First-principles data

crystal	space group	case	method	V/N [Å³/atom]	expt.
HgSnS₂	P4/mmm	-	r2SCAN+rVV10	22.1	-
ZrMoAl₆	P4/mmm	-	DFT (LDA)	15.4	-
TiWMo2Si8	P4/mmm	-	DFT-r2SCAN	13.5	-
cubic perovskite KTaO₃	-	under uniaxial strain of -1% in the [111] direction	DFT-HSE06	12.6	unstrained KTaO3 (Pm-3m): volume = 12.69 Å³/atom (298 K, diffraction)
TaNbAu₃	Cmcm	-	HISS	17.3	-
PbGe₂Te₃	Cm	-	SevenNet-0 (machine-learned potential)	31.0	-
SnSi₄C	Imm2	-	vdW-DF3-opt1	18.6	-
In₄GeSb₂Te	I4̄2m	-	DFT-r2SCAN	34.0	-